PBEsol predicts that substitutional P on the C site (site 3 of 3) in triclinic Hf2Ti4C3N3 [P1] (1/6 substitution) has an electronic DOS in a window of about ±0.4 eV centered on the Fermi energy of 0.330 states/eV per atom.
LDA gives orthorhombic Sn3GeO8 [Cmmm] a cell volume per atom of 11.0 A^3/atom.
r2SCAN predicts that cubic VFeBi [F-43m] has a calculated energy band gap of 0.64 eV.
SevenNet-l3i5 (machine-learned potential) gives substitutional Al on the Zn site in tetragonal CdZnO2 [P-4m2] (1/8 substitution) a substitutional energy of -3.84 eV.
r2SCAN gives substitutional In on the Li site in trigonal LiAuSn2 [P-3m1] (1/9 substitution) an electronic DOS in a window of about ±0.4 eV centered on the Fermi energy of 0.310 states/eV per atom.
r2SCAN gives substitutional Si on the B site in a sheet of BN (6.25% Si doping) a total magnetic moment per cell of 1 Bohr magnetons and a largest local spin magnetic moment μ_spin of 0.099 Bohr magnetons.
PBE predicts that the (010) face of monoclinic BiSb3SeTe5 [Cm] (t_film = 6.4 Å) has an electron affinity χ of 4.23 eV.
PBE gives the (010) face of orthorhombic Ru3Rh [Pmmn] (t_film = 8.6 Å) an avg. NN distance r_NN of 2.605 Å, a distance between the top and bottom atomic planes of the slab of 6.453 Å and a minimum interatomic distance of 2.593 Å.
PBEsol gives the (111) face of L12 NbZn3 [Pm-3m] (t_film = 9.1 Å) an electronic DOS in a window of about ±0.2 eV centered on the Fermi energy of 0.695 states/eV per atom.
PBEsol gives the (110) surface of TaNbRu2 [P4/mmm] (8.6 Å film) an electronic DOS in a window of about ±0.2 eV centered on the Fermi energy of 0.965 states/eV per atom.
LDA predicts that the (010) face of monoclinic PtPdGeSi [P21/m] (t_film = 3.6 Å) has an electron work function of 4.92 eV.
PBE gives tetragonal CSi3 [P-4m2] an electronic DOS in a window of about ±0.4 eV centered on the Fermi energy of 0.128 states/eV per atom.
r2SCAN predicts that substitutional In on the Zn site (site 3 of 3) in hexagonal CdZn5 [P-6m2] (1/20 substitution) has a lattice parameter along the a axis of 2.914 Å, a lattice constant c of 13.13 Å, a doped-site bond distance d_avg, averaged over the 12 nearest neighbours of 2.865 Å and a relative change in mean atomic volume of 3.288 %.
PBE+D3(BJ) predicts that substitutional Sb on the S site (next to 3 Ga) in rhombohedral InGaS2 [R3m] (7.14% Sb doping) has a lattice parameter along the a axis of 3.777 Å, a lattice constant c of 23.38 Å, a doped-site bond distance d_avg, averaged over the 3 nearest neighbours of 2.624 Å and a relative change in mean atomic volume of 1.812 %.
PBE predicts that TaTe4 [P4/mcc] has a cell volume per atom of 30.5 A^3/atom. As measured, TaTe4 (P4cc) has a volume of 28.89 Å³/atom (diffraction).
LDA predicts that the (10-10) face of trigonal ScInAl2O6 [P-3m1] (t_film = 11.2 Å) has a valence band maximum below the vacuum level of 6.07 eV.
PBE+D3(BJ) predicts that a 2D sheet of Sr2CuO2I2 has an electron work function of 6.00 eV.
PBE+D3(BJ) predicts that ZnCdP2O6 [R3] (remark: doubtful: the cell and its end members may not have kept one structure) has a ΔH_mix relative to CdPO3 (R3) and ZnPO3 (R3) of 19.94 meV per atom.
PBE predicts that orthorhombic WIrO4 [Cmmm] has a bulk modulus K of 263 GPa.
MACE-MPA-0 (machine-learned potential) predicts that the (010) face of monoclinic SnGeO4 [P21/c] (t_film = 9.8 Å) has a surface energy of 1.06 J/m².
MACE-MPA-0 (machine-learned potential) gives trigonal MgGeN2 [P3m1] a ΔE_f of -0.45 eV atom⁻¹.
r2SCAN predicts that substitutional Ge on the Si site (site 1 of 5) in monoclinic SnSi5C6 [Cm] (1/10 substitution) has a calculated max. energy gap near E_F of 1.288 eV and a calculated HOMO-LUMO energy gap ΔE_HL of 1.288 eV.
LDA predicts that the (11-20) face of hexagonal AlCu [P-6m2] (t_film = 13.8 Å) has an electron work function of 4.26 eV.
PBEsol gives cubic Ca6AsNSb2 [Fm-3m] a bulk modulus K of 49 GPa.
PBE+D3(BJ) predicts that a 2D sheet of monoclinic SnSiS2Te2 [Pm] (3 monolayers) has an electronic DOS in a window of about ±0.2 eV centered on the Fermi energy of 0.385 states/eV per atom.
PBE+D3(BJ) gives substitutional Sn on the Al site (site 4 of 4) in trigonal Al4Se3S [P3m1] (6.25% Sn doping) (remark: doubtful: the moment doesn't fit the electron count, so bands are partly filled on this k-mesh) a total magnetic moment per cell of 0.658 Bohr magnetons and a largest local spin magnetic moment μ_spin of 0.036 Bohr magnetons.
r2SCAN gives a neutral As vacancy (site 2 of 4) in monoclinic In4AlPAs4 [Cm] (30-atom cell, μ_i = μ_i(pure element)) (remark: doubtful: it includes the strain energy of another functional's geometry) a ΔE_f of 3.11 eV.
PBE gives Fe4Ni [I4/m] an electronic DOS in a window of about ±0.2 eV centered on the Fermi energy of 0.879 states/eV per atom, a spin polarization near E_F of -53.13 % and a largest local spin magnetic moment μ_spin of 2.602 Bohr magnetons.
PBEsol predicts that the (101) face of γ-ZrH (t_film = 10.9 Å) has an electronic DOS in a window of about ±0.2 eV centered on the Fermi energy of 0.766 states/eV per atom.
HSE06 predicts that tetragonal Zn3F2Br4 [I4/mmm] has a calculated energy band gap of 3.19 eV.
PBE+D3(BJ) predicts that a neutral Ge vacancy (site 2 of 2) in a sheet of GeAsSe (24 atoms per supercell) has a valence band maximum below the vacuum level of 5.12 eV.
PBEsol gives the (010) face of h-TiAl2 (t_film = 12.1 Å) a surface energy of 1.74 J/m².